We ran r2SCAN on PtAuGe<sub>3</sub> in C2/m and found that its E<sub>form</sub> is -0.1 eV atom⁻¹. When Pb<sub>2</sub>SnSe<sub>3</sub> in Immm is calculated with HSE06, the calculated band gap is 0.2 eV. When Pb2SnSe3 (alloy, Fm-3m) is measured, the band gap is 0.1 eV (film, doped, 2 K, infrared Landau-level magneto-spectroscopy). When Pb5Te4Se in I4/mmm is calculated with r2SCAN+rVV10, the calculated min. direct gap is 0.71 eV and the calculated band gap with SOC is 0.00 eV. We ran r2SCAN on LaNiRhSbP in P4/nmm and found that its ρλ along the worst axis is 58.2 ×10⁻¹⁶ Ω m². We ran HSE06 on K<sub>3</sub>Cu<sub>3</sub>Nb<sub>2</sub>S<sub>8</sub> in C2/c and found that its calculated min. direct gap is 3.01 eV and its calculated band gap with SOC is 2.85 eV. We ran r2SCAN+rVV10 on Na<sub>2</sub>OsCl<sub>6</sub> in R-3 and found that its V/N is 23 Å^3/atom. We ran r2SCAN+rVV10 on WMo<sub>2</sub>Te<sub>2</sub>Se<sub>4</sub> in P3m1 and found that its number of electrons in occupied 5d states per W atom is 5.3, its tungsten 5d band centre (filled states only, valence band top at zero) is -2.42 eV, its number of electrons in occupied 4d states per Mo atom is 5.2, its molybdenum 4d band centre (filled states only, valence band top at zero) is -3.30 eV, its number of electrons in occupied 5s states per Te atom is 1.8 and its tellurium 5s band centre (filled states only, valence band top at zero) is -11.37 eV. When Y2Sc3Ge4 in Pnma is calculated with r2SCAN, the Sc–Ge nearest-neighbor distance is 2.72 Å, the distance between nearest germanium atoms is 2.74 Å and the Y–Ge nearest-neighbor distance is 2.91 Å. We ran r2SCAN on Sr<sub>2</sub>ScRh<sub>4</sub>Sb<sub>3</sub> in P-4m2 and found that its number of electrons in occupied 3d states per Sc atom is 1.8, its occupied Sc 3d band centre relative to E<sub>F</sub> is -2.29 eV, its number of electrons in occupied 4d states per Rh atom is 8.6, its occupied Rh 4d band centre relative to E<sub>F</sub> is -2.52 eV, its number of electrons in occupied 5s states per Sb atom is 1.6 and its occupied Sb 5s band centre relative to E<sub>F</sub> is -10.21 eV. When Ta2NbIr in Fm-3m is calculated with r2SCAN, the density of states at the Fermi level is 0.28 per eV per atom. When Y<sub>6</sub>Rh<sub>2</sub>O in P2<sub>1</sub>/c is calculated with r2SCAN, the V/N is 24 Å^3/atom. We ran r2SCAN on MnIr<sub>5</sub> in P2/m and found that its C<sub>44</sub> is 179 GPa, its C<sub>55</sub> is 156 GPa, its C<sub>66</sub> is 208 GPa, its C<sub>15</sub> is -41.0 GPa, its C<sub>25</sub> is 34.7 GPa and its C<sub>35</sub> is -10.3 GPa.